First-principles data

According to r2SCAN, elpasolite Cs2AgSbCl6 has a formation energy of -1.52 eV per atom.

According to r2SCAN, TaNiB2 in Pnma has a shear modulus of 197.1 GPa and a Young's modulus of 486 GPa.

According to PBE, La2CuNSe2 in Ibam has a calculated least direct gap of 1.06 eV.

According to r2SCAN, Ca2NiGe2 in C2/m has a density of 4.57 g/cm³, an energy above competing phases of 11 meV/atom, a cohesive energy of 3.95 eV/atom and a states at Fermi level of 0.44 per eV per atom.

At the r2SCAN level, LaRuP in P4/nmm shows a formation energy of -1.11 eV per atom.

According to r2SCAN, TmMg4Ir4 in I4/m has a density of 11.10 g/cm³ and a states at Fermi level of 0.635 per eV per atom.

At the r²SCAN+U level, Ag3Mn2F7 in Amm2 shows a magnetic moment of 0.00 μB per atom.

According to r2SCAN, Be5(BF4)2F8 in C2 has a calculated least direct gap of 8.71 eV.

According to HSE06, MnI2 in Pnnm has a magnetic moment of 0.00 μB per atom.

According to r2SCAN, YFeCo4 in P6/mmm has a magnetic moment of 1.49 μB per atom.

At the r2SCAN level, CeAuSn in P6_3mc shows a volume of 25.4 Å³ per atom. In experiments on it, the volume is 24.89 Å³/atom (diffraction).

According to r2SCAN, KPd2P2 in I4/mmm (no spin) has a shear modulus of 20 GPa and a Young's modulus of 51 GPa.